Simulation summary

Compound, Space group, Case, Method, Remark, Computed minimum direct band gap [eV], observed
(11-20) HfSiC2 surface, #186, 6.6 Å film, PBE, -, 1.077, -
ZrSnS4, P2/m, "sheet, 3 layers", HSE06, -, 1.717, -
LaYO3, C2/m, "(001) surface, 17.2 Å film", vdW-DF-C09, -, 3.732, -
ScSnSbTe4, R3m, "sheet, 1 layer", rev-vdW-DF2, -, 0.620, -
rocksalt lithium chloride, #225, -, HSE06@PBE, -, 7.571, "band gap 9.5 eV (approximate, exciton absorption not clearly separated, optical absorption)"
(100) hafnium titanate surface, #12, 5.0 Å film, PW91, -, 2.403, -
BaCl2, P-62m, "(10-10) surface, 6.9 Å film", PBE0@PBE, -, 7.477, -
SnSi3, #31, -, PBEsol, doubtful: the gap is so narrow that the bands may be crossed or inverted, 0.173, -
rutile (titanium dioxide), -, "(110) facet, 9.6 Å film", r²SCAN+rVV10, -, 1.761, "bulk TiO2 (rutile, P42/mnm): smallest direct gap 3.2 eV"
(100) ZrHfSe4 surface, #119, 10.5 Å film, HSE06, -, 1.482, -
(110) half-Heusler ScPdSb surface, -, 11.1 Å film, HSE06, -, 0.310, -
Cu2InAlO4, C2/m, "(010) surface, 4.6 Å film", PBE, -, 0.433, -
lead(II) bromide, #186, "freestanding sheet, 1 layer", HSE06@PBE, -, 4.030, "bulk PbBr2 (Pnma): optical gap 3.93 eV (8 K, two-photon excitation spectroscopy)"
Ga2AlP3, P3m1, "(11-20) surface, 7.7 Å film", PBE, -, 1.562, -
monoclinic HfO2, P21/c, -, PBE, -, 4.113, "smallest direct gap 5.61 eV (monoclinic, powder, 300 K, diffuse reflectance)"
(010) Sc4AlInN6 surface, #12, 14.0 Å film, HSEsol, -, 1.611, -
Ge3Si, Imm2, "(010) surface, 13.1 Å film, hydrogen-capped", PBE, -, 0.434, -
(110) c-boron nitride surface, -, 11.5 Å film, non-SCC DFTB+LJ (tight binding), -, 4.778, "BN (hexagonal (layered), P63/mmc): smallest direct gap 6.42 eV (film, 300 K, photocurrent excitation spectroscopy)"
aluminum tantalate, -, "thin (001)-oriented layer, about 10 Å thick, with Te for the outermost O", PBEsol, -, 0.345, -
(10-10) ScIn2Al3N6 surface, #157, 14.8 Å film, PBE, -, 1.768, -
Sb4Se3Te3, #6, "freestanding sheet, 1 layer", LDA, -, 0.689, -
stishovite (SiO2), P42/mnm, "(100) surface, 8.5 Å film", HSE06@PBE, -, 6.513, "bulk SiO2 (P42/mnm): optical gap 8.75 eV (single crystal, 290 K, optical absorption threshold)"
(11-20) rubidium hexafluoroantimonate surface, #148, 15.5 Å film, HSEsol, -, 7.536, -
(110) Ca3BN3 surface, #123, 12.6 Å film, HSE06@PBE, -, 1.738, -
Tl2O, R-3m, "sheet, 4 layers", rVV10, -, 0.834, -
MgZn2O3, Imm2, "(010) surface, 19.6 Å film", HSE06@PBE, -, 3.190, "MgZn2O3 (alloy, P63mc): band gap 3.99 eV (film, optical transmission)"
(111) cesium hexaiodostannate double perovskite surface, -, 7.0 Å film, PBE0@PBE, -, 2.200, -
(010) GeSiO4 surface, #65, 9.2 Å film, HSE06@PBE, -, 3.788, -
(010) distrontium cuprate surface, #71, 7.8 Å film, PBEsol, -, 0.684, "bulk Sr2CuO3 (single-chain cuprate, Immm): band gap 1.5 eV"
wurtzite InN, P63mc, "(11-20) surface, 3.6 Å film", B3LYP, -, 2.400, bulk InN (P63mc): band gap 0.7 eV (approximate)
Cd2Be2S3Te, P3m1, "(11-20) surface, 5.9 Å film", PBE, -, 1.950, -
6H-lead(II) iodide, #156, "freestanding sheet, 3 layers", HSE06@PBE, -, 2.961, "PbI2 (R-3m): band gap 2.98 eV (film, 1 layer, scanning tunnelling spectroscopy)"